Calculations on MoSSe in P21/m (constrained to the ZrSSe lattice) with SOGGA yield a calculated band-gap energy of 0.00 eV. When MoSSe (Janus 1H monolayer, P3m1) is measured, the optical gap is 1.75 eV (monolayer, 77 K, photoluminescence). Calculations on TiVGe in I4/mmm (-0.5% uniaxial strain along [100]) with DFT-HSE06 yield an atomic volume of 14.8 Å3/atom. With DFT (LDA), we obtain for AgSnGaF6 in P312 (biaxially strained by -3% in the (11-20) plane) a calculated direct gap Eg,dir of 2.233 eV. Calculations on LaYCN2O2 in P3m1 with DFT-PBEsol (remark: doubtful) yield an average electron effective mass of 1.51 m0. Calculations on Ba3HfZr2O9 in P-3m1 with DFT-HSE06 yield a unit cell dimension a of 5.920 Å, a lattice parameter c of 7.251 Å, a mass density of 6.918 g/cm^3, an average nearest-neighbor distance ⟨dNN⟩ of 2.265 Å, a shortest O–neighbor distance in the first coordination shell of 2.088 Å and a maximum first-shell bond length around oxygen of 2.096 Å. With AM05, we obtain for CdSnO3 (cadmium metastannate) in P21/m an atomic volume of 15.2 Å3/atom. With OFR2, we obtain for Ba2ScTiO6 in Fm-3m an E_form of -3.14 eV atom⁻¹. With DFT-PBEsol, we obtain for K2RbBiF6 in R3 a calculated band-gap energy of 4.90 eV. With DFT-PBEsol, we obtain for Ca3AuAl3Ge2 in P-62m a lowest optical phonon frequency at Γ (imaginary shown as negative) of 89.16 1/cm. With r²SCAN+D3(BJ), we obtain for CN2OS2 in P212121 (pressure: 1 GPa) a unit cell dimension a of 4.061 Å, a unit-cell edge length b of 9.289 Å, a lattice parameter c of 10.30 Å, a mass density of 2.053 g/cm^3, an average nearest-neighbor distance ⟨dNN⟩ of 1.407 Å and a shortest O–neighbor distance in the first coordination shell of 1.466 Å. With PET-OMat-S+D3(BJ) (machine-learned potential), we obtain for Zr2PbGeS6Se2 in Cm (pressure: 1.5 GPa) an atomic volume of 21.6 Å3/atom. Calculations on ZrV3Ru4 in P4/mmm with DFT-HSE06 yield a net magnetization of 0.38 μB/atom. Calculations on Li2AcAlSe3S in Cm with DFT-PBEsol yield a calculated band-gap energy of 2.05 eV. With DFT-r2SCAN, we obtain for Fr2KYI6 in Fm-3m (on the lattice of Fr2KYBr6) a static dielectric constant ε0 of 7.4. Calculations on ZrMoSi4C6 in Pmm2 with DFT-PBEsol yield a Debye temperature (elastic) of 446.7 K. Calculations on RbAgS in P-6m2 with DFT (LDA) yield a calculated band-gap energy of 0.20 eV. Calculations on CdTlP3O6 in R3 with DFT-PBEsol yield an average electron effective mass of 0.87 m0. With PET-OMat-S (machine-learned potential), we obtain for CaMgRh2Ge2 in P-3m1 a Voigt–Reuss–Hill shear modulus of 44.64 GPa, a Young's modulus (Voigt–Reuss–Hill average) of 113.0 GPa, an elastic stiffness constant C11 of 187.6 GPa, an elastic stiffness constant C12 of 73.77 GPa, an elastic stiffness constant C13 of 34.37 GPa and an elastic stiffness constant C33 of 106.5 GPa. Calculations on Li2GaAlO4 in I-4 with DFT-r2SCAN yield a lattice thermal conductivity at 300 K, averaged over x, y and z of 23.09 W/m·K, a κL (⊥ c, 300 K) of 19.78 W/m·K, a lattice thermal conductivity parallel to c (300 K) of 29.70 W/m·K and an average κL at 300 K (isotopically pure) of 23.60 W/m·K. With GFN1-xTB (tight binding), we obtain for SiC (silicon carbide) in Imm2 (biaxially strained by +1.6% in the (100) plane) a calculated band-gap energy of 1.23 eV. Experiment gives unstrained SiC (hexagonal, P63mc) a band gap of 2.99 eV (indirect). Calculations on chalcopyrite copper aluminium diselenide (biaxially strained by -1% in the (100) plane) with DFT-HSE06 yield a calculated direct gap Eg,dir of 2.318 eV. Measurements on unstrained CuAlSe2 (chalcopyrite, I-42d) find a band gap of 2.65 eV (110 K). With optB88-vdW, we obtain for HgBr2 (mercury(II) bromide) in P3m1 an atomic volume of 30.2 Å3/atom. In experiments on HgBr2 (Cmc21), the volume is 32.73 Å³/atom (diffraction). With DFT-r2SCAN, we obtain for half-Heusler TaIrGe (biaxially strained by -2% in the (110) plane) an atomic volume of 17.4 Å3/atom. With BEEF-vdW, we obtain for ScNiAl2 in Cmcm an atomic volume of 16.0 Å3/atom. With DFT-PBEsol, we obtain for TaNbAsP in Pc (biaxially strained by +1.5% in the (010) plane, cell otherwise fixed) an E_strained − E_unstrained of 10.71 meV/atom and an average in-plane stress (σxx + σyy)/2 (tensile > 0) of 6.750 GPa. Calculations on Ag2BiAsO6 in C2 (+2.4% uniaxial strain along [100]) with r²SCAN+SOC yield an E_strained − E_unstrained of 3.271 meV/atom and a uniaxial stress (+ tensile, − compressive) of 3.234 GPa. Calculations on WRu2Ni in P4/mmm with r²SCAN+rVV10 yield an E_form of -0.03 eV atom⁻¹. Calculations on MgAlInS4 in P222 with DFT-r2SCAN yield an average electron effective mass of 0.27 m0. With DFT-r2SCAN, we obtain for Sr2PdAgN in P4/mmm a 300 K lattice-scattering resistivity in the basal plane of 58.74 μΩ cm, a phonon-limited resistivity along the c axis at 300 K of 12.68 μΩ cm, an electron-phonon coupling constant λ of 0.253 and a 300 K electron mean free path of 9.768 nm. Calculations on ZrIrAuZn in I-4m2 with DFT (LDA) yield an E_form of -0.54 eV atom⁻¹. With DFT-HSE06, we obtain for ZrRuRhZn in Pmmm a calculated band-gap energy of 0.00 eV. With DFT-PBEsol, we obtain for ordered In0.75Ga0.25Sb in I-42m an elastic stiffness constant C44 of 29.44 GPa, an isotropic Poisson ratio (VRH) of 0.283, a Vickers hardness predicted by an empirical model of 3.425 GPa, a longitudinal wave speed cL in a polycrystal of 3.638 km s⁻¹, a polycrystalline transverse sound velocity of 2.002 km s⁻¹ and a Debye temperature (elastic) of 207.0 K.